DFT results

compound & space group & theory & result & observed \\
\hline
pyrochlore La2Mo2O7 & - & r²SCAN & mean atomic volume 14 Å3/atom & La2Mo2O7 (Pnnm): volume 13.05 Å³/atom (diffraction) \\
BF3·HF & P-1 & r²SCAN+rVV10 & magnetization M 0.0 μB/atom & - \\